Crystal  Symmetry  System  Functional  Remark  Result  experiment
NbTaMo2  Fm-3m  (110) surface, 6.8 Å film  LDA  -  WF 4.9 eV  -
Zr$_2$V$_3$Fe  R$\bar{3}$m, No. 166  substitutional Mo on the Zr site, 1/8 substitution  PET-OMat-S (machine-learned potential)  -  substitution energy 0.3 eV  -
YScO$_3$  P3m1, No. 156  (11$\bar{2}$0)-oriented surface, film thickness 7.1 Å  MS2  -  CBM depth below vacuum 1.4 eV  -
TlBiS$_2$  R$\bar{3}$m, No. 166  neutral Tl vacancy, 28-atom supercell, elemental reference states  PBEsol  -  E$_f$ 1.3 eV  -
ScZr$_3$Si$_4$  Imm2, No. 44  (100)-oriented surface, film thickness 5.7 Å  PBE  -  γ$_{surf}$ 2.1 J m-2  -
ordered AlTe$_{0.5}$Se$_{0.125}$S$_{0.375}$  -  neutral Se-on-Te antisite defect (site 1 of 2) in a sheet, cell size N$_{atoms}$ = 32  HSE06@PBE  doubtful  CBM depth below vacuum 3.5 eV  -
δ-WN  P$\bar{6}$m2, No. 187  neutral interstitial B, 36-atom host supercell, W-rich regime  PBEsol  -  E$_f$ 3.1 eV  -
wurtzite ZnSe  -  (10$\bar{1}$0)-oriented surface, film thickness 14.0 Å  r²SCAN  -  E$_{vac}$ − E$_{VBM}$ 5.9 eV  ZnSe (phase not stated): ionisation energy = 6.82 eV (photothreshold)
TiCu  P$\bar{6}$m2, No. 187  (11$\bar{2}$0)-oriented surface, film thickness 6.8 Å  EAM (force field)  -  γ$_{surf}$ 1.7 J m-2  -
ordered In$_{0.75}$Al$_{0.25}$P$_{0.25}$As$_{0.75}$  P3m1, No. 156  neutral Al-on-P antisite defect, 32-atom supercell, elemental reference states  PBE+D3  doubtful: it includes the strain energy of another functional's geometry  E$_f$ 2.8 eV  -
delta-AuSn  P63/mmc  (10-10) surface, 11.3 Å film  r²SCAN  -  γ$_{surf}$ 0.6 J m-2  -
SrCaTiMnO$_6$  Pmmm, No. 47  -  PBEsol  -  average distance from Ca to its 12 nearest neighbors 2.682 Å  -
TiNbO$_4$  P$\bar{4}$2$_1$m, No. 113  -  PBE  -  formation energy -2.8 eV atom⁻¹  -
Hf$_4$AlN$_3$  P6$_3$/mmc, No. 194  substitutional Si on the Al site, 16.7% Si-doped  r²SCAN  -  density of electronic states g(E) within roughly 0.4 eV on either side of the Fermi level 0.247 states/eV per atom  -
ordered SnS$_{1.25}$Se$_{0.75}$  P1, No. 1  -  PBE+D3  -  computed widest band gap in the vicinity of the Fermi level 0.634 eV; computed occupied-unoccupied gap 0.634 eV  SnS1.25Se0.75 (alloy, P-3m1): optical gap = 1.71 eV (300 K, piezoreflectance)
EuGe2-type SrGe$_2$  -  neutral Sr vacancy, 27-atom host supercell, Ge-rich regime  PBEsol  -  E$_f$ 1.2 eV  -
ScGa$_3$O$_6$  R3, No. 146  -  PBEsol  -  bulk elastic modulus 166 GPa  -
In2GaAl2As5  Cm  (010) surface, 8.4 Å film  PBEsol  -  CBM depth below vacuum 4.0 eV  -
PdNi  Pmmn, No. 59  -  PET-OMat-S (machine-learned potential)  -  arithmetic mean of the Voigt and Reuss shear moduli 55.12 GPa; VRH Young's modulus 149.9 GPa; Poisson's ratio from the Hill-averaged bulk and shear moduli 0.360; longitudinal sound velocity v$_l$ (polycrystalline) 4.925 km/s; transverse sound velocity v$_t$ of the polycrystalline aggregate 2.304 km/s; elastic Debye temperature θ$_D$ 326.7 K  -
Sn$_3$SiGe$_2$O$_{12}$  P2, No. 3  -  PBE  -  V/N 16 Å³/atom  -
beta-Ge$_3$N$_4$  -  (0001)-oriented surface, film thickness 4.6 Å  HSE06  -  computed lowest direct bandgap 1.474 eV  -
ST12 Ge  -  neutral vacancy (site 1 of 2), cell size N$_{atoms}$ = 24  HSE06  -  computed occupied-unoccupied gap 0.000 eV  -
Mg$_3$F$_2$Br$_4$  I4/mmm, No. 139  (100)-oriented surface, film thickness 3.9 Å  WC  -  computed VBM–CBM gap 2.8 eV  -
In$_2$GaAs$_2$Sb  P3m1, No. 156  (11$\bar{2}$0)-oriented surface, film thickness 6.5 Å  PBEsol  -  γ$_{surf}$ 0.5 J m-2  -
ordered Ba$_{0.5}$Sr$_{0.5}$ZrO$_3$  Pmm2, No. 25  -  SevenNet-0 (machine-learned potential)  -  formation energy -3.2 eV atom⁻¹  -
PdNiGeSi  Pmc2$_1$, No. 26  (010)-oriented surface, film thickness 11.9 Å  r²SCAN  -  γ$_{surf}$ 1.7 J m-2  -
KNaTe  Pnma, No. 62  (001)-oriented surface, film thickness 4.7 Å  BLYP  -  γ$_{surf}$ 0.2 J m-2  -
ZrVSi$_2$  Pmn2$_1$, No. 31  -  LDA  -  formation energy -0.7 eV atom⁻¹  -
GaAl$_5$As$_2$P$_4$  Cm, No. 8  -  r²SCAN  doubtful: it includes the strain energy of another functional's geometry  mixing enthalpy with respect to C2/m GaAl$_5$As$_6$ and C2/m GaAl$_5$P$_6$ 6.383 meV atom⁻¹  -
HfSnS$_4$  C2/m, No. 12  free-standing 2D crystal, 2-layer  r²SCAN  -  E$_{vac}$ − E$_{VBM}$ 6.9 eV  -
BaSe$_2$  C2/c, No. 15  (010)-oriented surface, film thickness 7.2 Å  r²SCAN+D3(BJ)  -  E$_{vac}$ − E$_{VBM}$ 3.9 eV  -
ordered In$_{0.5}$Al$_{0.5}$As  P$\bar{3}$m1, No. 164  (10$\bar{1}$0)-oriented surface, film thickness 10.0 Å  r²SCAN  -  WF 5.3 eV  -